Calculated properties

DFT (PBE) run on BYNO (110) surface (Fm-3m), 9.0 Å thick finished: calculated smallest direct gap = 2.359 eV; vs expt.: bulk Ba2YNbO6 (Fm-3m): band gap 3.8 eV (powder, diffuse reflectance)
HSE06@PBE run on WMoTe4 (Cm), sheet, 1 layer finished: calculated smallest direct gap = 1.657 eV
r2SCAN meta-GGA run on aluminum nitride (110) surface (F-43m), 9.3 Å thick finished: calculated smallest direct gap = 3.453 eV; vs expt.: AlN (F-43m): smallest direct gap 5.93 eV (film, spectroscopic ellipsometry)
HSE06@PBE run on AlBN2 (P3m1) finished: calculated smallest direct gap = 6.545 eV
PBE0@PBE run on silica (I-4) finished: calculated smallest direct gap = 8.216 eV; vs expt.: SiO2 (P42/mnm): optical gap 8.75 eV (single crystal, 290 K, optical absorption threshold)
DFT-LDA run on GaInAsBi (11-20) surface (P3m1), 8.7 Å thick finished: calculated smallest direct gap = 0.689 eV
HSE06@PBE run on α-gallium nitride (10-10) surface, 11.2 Å thick finished: calculated smallest direct gap = 2.659 eV; vs expt.: bulk GaN (hexagonal, P63mc): band gap 3.45 eV
PBE+D3(BJ) run on Bi2Sb2STeSe4 (Pm) finished: calculated smallest direct gap = 0.368 eV
DFT (PBEsol) run on CdBiS2Cl (Pnma), (001) surface, 6.3 Å film finished: calculated smallest direct gap = 1.048 eV
PBE+D3(BJ) run on P-copper tungsten sulfide, freestanding sheet, thickness of 4 layers finished: calculated smallest direct gap = 1.538 eV
PBE0@PBE run on carbon (Fd-3m) finished: calculated smallest direct gap = 7.635 eV; vs expt.: smallest direct gap 7.3 eV (ultraviolet reflectance with Kramers-Kronig analysis)
HSE06@PBE run on ordered Mg0.25Cd0.25Zn0.5S (11-20) surface (P3m1), 9.8 Å thick finished: calculated smallest direct gap = 3.366 eV
HSE06 hybrid DFT run on karrooite (magnesium dititanate) (Cmcm), (001)-oriented surface, 10.1 Å thick finished: calculated smallest direct gap = 4.248 eV; vs expt.: bulk MgTi2O5 (Cmcm): band gap 3.6 eV (298 K)
DFT (PBEsol) run on α-CsHF2 (I4/mcm), (100) surface, 12.2 Å film finished: calculated smallest direct gap = 6.398 eV
HSE06@PBE run on RbLiS (100) surface (P4/nmm), 6.5 Å thick finished: calculated smallest direct gap = 3.029 eV
HSE06 hybrid DFT run on scandium(III) selenide (010) surface (Pnma), 7.6 Å thick finished: calculated smallest direct gap = 2.502 eV; vs expt.: bulk Sc2Se3 (Fddd): band gap 2.13 eV
DFT (PBEsol) run on BaCd2Sb2, (10-11) thin film, approximately 7 Å thick, indexed in the ordered unit cell, with Ca on the outermost Ba sites finished: calculated smallest direct gap = 0.749 eV
HSE06 hybrid DFT run on ferroelectric orthorhombic zirconia finished: calculated smallest direct gap = 5.612 eV; vs expt.: ZrO2 (monoclinic, P21/c): smallest direct gap 5.3 eV (electron energy loss spectroscopy)
GLLB-SC run on boron arsenide (P3m1), freestanding sheet, 1L finished: calculated smallest direct gap = 1.385 eV; vs expt.: bulk BAs (zinc blende, F-43m): smallest direct gap 4.12 eV (300 K, spectroscopic ellipsometry)
PBE0@PBE run on ordered Cd0.5Zn0.5S0.5Se0.5 (11-20) surface (P3m1), 4.0 Å thick finished: calculated smallest direct gap = 4.254 eV; vs expt.: Cd0.5Zn0.5S0.5Se0.5 (wurtzite, P63mc): band gap 2.45 eV (film, 300 K, optical transmission)
r2SCAN meta-GGA run on ordered WSe1.5Te0.5 (Pmn21), freestanding sheet, thickness of 2 layers finished: calculated smallest direct gap = 1.131 eV
HSE06@PBE run on Na2TeO3 (Pma2), (100) surface, 21.2 Å film finished: calculated smallest direct gap = 4.455 eV
PBE0@PBE run on Zn3SSeTe (11-20) surface (P3m1), 4.1 Å thick finished: calculated smallest direct gap = 4.202 eV
r²SCAN+rVV10 run on alpha-tin monoxide, freestanding sheet, thickness of 3 layers finished: calculated smallest direct gap = 2.178 eV; vs expt.: bulk SnO (P4/nmm): smallest direct gap 2.27 eV
rSCAN run on ScGeSbTe4 (R3m) finished: calculated smallest direct gap = 0.264 eV
HSE06@PBE run on Bi2O2S (I4/mmm) finished: calculated smallest direct gap = 2.263 eV
HSE06@PBE run on sphalerite zinc selenide (110) surface, 10.1 Å thick finished: calculated smallest direct gap = 2.628 eV; vs expt.: ZnSe (F-43m): band gap 2.7 eV (p-type)
DFT-LDA run on antifluorite potassium hexabromoplatinate(IV), (111)-oriented surface, 18.3 Å thick finished: calculated smallest direct gap = 1.125 eV
rSCAN run on SnSb2Te4 (R-3m), freestanding sheet, thickness of 2 layers finished: calculated smallest direct gap = 0.455 eV
DFT (PBEsol) run on Ga4AlAs5 (Imm2), (100) surface, 4.0 Å film finished: calculated smallest direct gap = 1.624 eV; vs expt.: Al0.2Ga0.8As (alloy, F-43m): band gap 1.7 eV (film, host layers of quantum well solar cell)
HSE06 hybrid DFT run on Pb4CdTe5 (I4/m) finished: calculated smallest direct gap = 1.509 eV
HSE06@PBE run on Zn3S2Se (100) surface (Imm2), 7.6 Å thick finished: calculated smallest direct gap = 3.567 eV